Calculated properties

According to r2SCANh, In2WO6 (space group P321) has a magnetization M of 0.00 μ_B/atom. At the r²SCAN level, BaNb2CO3 (space group I4/mmm) shows a ρ of 6.45 g/cm^3, a formation energy ΔE_cp relative to the most competing phases of 209 meV per atom, a cohesive energy E_c of 6.65 eV per atom and an electronic density of states at the Fermi level N(E_F) of 0.21 per eV per atom. At the r2SCAN+U+rVV10 level, CuMgTe2Se2O10 (space group P-1) shows an atomic volume of 13.4 Å^3/atom. According to G0W0 with spin-orbit coupling, TlIn3P4 (space group P-43m) has a calculated energy gap of 0.74 eV. According to HSE06, La4Ni2ThTe8 (space group I-4) has a calculated energy gap of 1.24 eV. According to r2SCAN+U, Mg4NiO5 (space group Ama2) has a magnetization M of 0.00 μ_B/atom. As measured, WSi2 (I4/mmm) has a work function of 4.7 eV (300 K). According to r²SCAN, the (101) surface of tetragonal WSi2 (space group I4/mmm) has a work function Φ of 5.12 eV. At the r²SCAN level, a (010) slab of Sc2TeS2 (space group Immm) shows a surface energy γ of 0.41 J m-2. At the r²SCAN level, Sr2CaF6 (space group I4/mmm) shows a ρ of 3.98 g/cm^3, a formation energy ΔE_cp relative to the most competing phases of 14 meV per atom and a cohesive energy E_c of 5.44 eV per atom. According to HSE06, LiAlSn2(BO3)4 (space group R-3) has a calculated energy gap of 4.92 eV. At the the study of a defect (r2SCAN+rVV10, against HSE06's band edges) level, the H interstitial (H_i) in ordered GaTe0.5Se0.5 (space group R3m) shows a defect formation energy (DFE) with E_F at the center of the band gap, under defect-favoring growth conditions of 1.47 eV. According to HSE06, tetragonal barium tungstate has a calculated smallest direct band-gap energy E_g,dir of 6.36 eV. At the r2SCANh level, Be15PtSe16 (space group C2/m) shows a formation enthalpy of -0.42 eV per atom. According to r2SCAN+rVV10, zirconium nitride fluoride (space group P21/c) has a formation enthalpy of -2.89 eV per atom. At the r2SCAN+rVV10 level, calcium cyanamide (space group P63/mmc) shows an elastic shear modulus of 15 GPa and an E of 43 GPa. According to r²SCAN, NbNi (space group R-3m) (remark: the magnetic order is undecided) has a max. atomic moment of 0.56 μ_B, a net magnetization of 0.11 T, an absolute value of the spin polarization at E_F of 5 % and an energy of the lowest non-ferromagnetic order relative to the ferromagnetic state of 0.0 meV per magnetic atom. At the r2SCAN+rVV10 level, Ag3InSb2S6 (space group R3) shows a formation enthalpy of -0.30 eV per atom. At the r2SCAN, without spin-orbit coupling, over all directions level, CuMgBeAlS4 (space group I-4) shows an average electron effective mass of 0.43 m₀. Measurements on GeSe (orthorhombic layered, Pnma) find a smallest direct gap of 1.21 eV (300 K, photoreflectance). At the r2SCAN+D4 level, germanium monoselenide (space group Pnma) (NM calculation) shows a calculated smallest direct band-gap energy E_g,dir of 0.73 eV. According to r²SCAN, ditantalum silicide (space group I4/mcm) has an elastic shear modulus of 124 GPa and an E of 315 GPa. According to r2SCAN+rVV10, BaPr2Lu2O7 (space group Cmc21) has a formation enthalpy of -3.63 eV per atom. At the a learned potential, on slabs that it relaxed and DFT didn't level, Ni2Fe3Te4 (space group C2/m) shows an average surface energy of the equilibrium crystal shape from slabs relaxed with a machine-learned potential rather than DFT of 0.46 J m-2, a surface area share of the dominant form in the equilibrium morphology (slabs relaxed by ML potential, not DFT) of 36 %, a Wulff shape flatness (MLIP-relaxed slabs, no DFT relaxation) of 1.23, an elongation of the Wulff construction from slabs optimized with a machine learning interatomic potential but not with DFT of 1.81 and a Wulff shape sphericity (MLIP-relaxed slabs, no DFT relaxation) of 0.84. According to r²SCAN, Pt17Ge9 (space group Cm) has a ρ of 15.90 g/cm^3, a formation energy ΔE_cp relative to the most competing phases of 60 meV per atom, a cohesive energy E_c of 5.43 eV per atom and an electronic density of states at the Fermi level N(E_F) of 0.19 per eV per atom. According to r2SCAN+rVV10, NaBa2La2Zn12 (space group I4/mmm) has a bulk modulus B_0 of 29 GPa.